First-principles data

We ran DFT (PBEsol) on a Zr-for-W substitution (Zr$_{W}$) (site 2 of 4) in monoclinic W$_4$Ge$_3$Si$_5$ (space group Cm, No. 8) (1 out of 12) and found that its cell parameter a is 8.639 angstrom, its b-axis length is 3.247 angstrom, its c is 12.66 angstrom, its doped-site bond distance d$_{avg}$, averaged over the 10 nearest neighbours is 2.711 angstrom and its change in average atomic volume is 1.468 %.
We ran DFT (LDA) on NiSnSb2 (space group R3m) and found that its heat of formation is 0.11 eV atom⁻¹.
We ran HSE06@PBE on a neutral Se vacancy (site 3 of 3) in InGa3Se3S (space group P3m1) (32-atom cell) and found that its calculated widest gap in the density of states around E$_F$ is 0.705 eV and its calculated gap between the highest occupied and lowest unoccupied levels is 0.705 eV.
When In2Ge2O7 (C2/m) is measured, the volume is 12.73 Å³/atom (300 K, diffraction). When thortveitite-type In2Ge2O7 (space group C2/m) is calculated with DFT (PBE), the V/N is 13.5 Å^3/atom.
We ran DFT (PBEsol) on CaMgO2 (space group P4/mmm) and found that its V/N is 11.7 Å^3/atom.
When trigonal SnPb$_2$SeTe$_2$ (space group P-3m1, No. 164) is calculated with DFT (PBEsol), the cell parameter a is 4.441 angstrom, the c is 10.87 angstrom, the density is 7.759 g/cm^3, the average distance from each atom to its closest neighbor is 3.104 angstrom and the shortest interatomic distance is 3.069 angstrom.
We ran MACE-MPA-0 (machine-learned potential) on a 2D slab of Sb$_2$SeS$_2$ and found that its mixing enthalpy ΔH$_{mix}$ with respect to Sb$_2$Se$_3$ and Sb$_2$S$_3$ in the same 2D structure is 23.27 meV per atom.
When a P-for-Se substitution (P$_{Se}$) in rhombohedral AgCrSSe (space group R3m, No. 160) (1 out of 7) is calculated with DFT (PBE), the net μ$_{spin}$ per cell is 20.01 μB and the largest single-site spin moment (m$_{max}$) is 2.713 μB.